DFT-PBE run on silicon dioxide (SiO2) (P6322, no. 182) (remark: without LO-TO splitting) finished: maximum zone-center phonon frequency (no LO-TO splitting) = 1226 cm-1 [observed: SiO2 (P42/mnm): highest zone-centre phonon 966.2 cm⁻¹ (Raman)]